Calculated properties

With PBEsol, we obtain for Fe3S4 [F-43m] a volume of 14.1 A^3/atom. As measured, Fe3S4 (R-3m) has a volume of 17.13 Å³/atom (diffraction).
Calculations on InN [Pa-3] with PBEsol yield a volume of 14.3 A^3/atom. Experiment gives InN (P63mc) a volume of 15.39 Å³/atom (diffraction).
With MACE-MPA-0 (machine-learned potential), we obtain for Au [Fm-3m] a volume of 18.1 A^3/atom. Experimentally, it has a volume of 16.96 Å³/atom (diffraction).
With PBEsol, we obtain for Cs-I ((111) in-plane biaxial strain of -1.5%) a volume of 106.7 A^3/atom. Experiment gives unstrained Cs (Im-3m) a volume of 110.45 Å³/atom (5 K, diffraction).
Calculations on CdZnSn2O6 [R3] (ordered, space group R3, 54% unlike pairs) with r2SCAN+rVV10 yield a volume of 12.1 A^3/atom.
With PET-MAD-S 1.6 (machine-learned potential), we obtain for InGaAl2P4 [Pm] (uniaxial strain ∥ [010]: +1.5%) a volume of 21.8 A^3/atom.
Calculations on Pb2CGe [P63mc] (uniaxial strain ∥ [1-100]: +3.6%) with PBE yield a volume of 26.3 A^3/atom.
With SCC-DFTB (tight binding), we obtain for Si (10 GPa) a volume of 18.6 A^3/atom. As measured, Si (Fd-3m) at ambient pressure has a volume of 20.02 Å³/atom (298 K, diffraction).
With optB88-vdW, we obtain for ScInN2 [R-3m] (uniaxial strain ∥ [0001]: -3%) a volume of 12.1 A^3/atom.
Calculations on C49 HfSi2 with PBEsol yield a volume of 15.9 A^3/atom. Experimentally, it has a volume of 16.23 Å³/atom (diffraction).
Calculations on Hf2ZrMoN4 [P4mm] (at 4 GPa) with PBEsol yield a volume of 11.0 A^3/atom.
With PBE, we obtain for AgFeC2O6 [R-3] (remark: not the ground state) a volume of 11.3 A^3/atom.
Calculations on HfSi5C5Sn [P3m1] (5 GPa) with PET-OMat-S (machine-learned potential) yield a volume of 12.8 A^3/atom.
With TPSS, we obtain for Al3NPSb [P3m1] a volume of 19.2 A^3/atom.
Calculations on Li2PbTiSe4 [Pmm2] with PET-OMat-S (machine-learned potential) yield a volume of 23.2 A^3/atom.
With SevenNet-0 (machine-learned potential), we obtain for MgZn2O3 [R3] (15 GPa) a volume of 11.2 A^3/atom.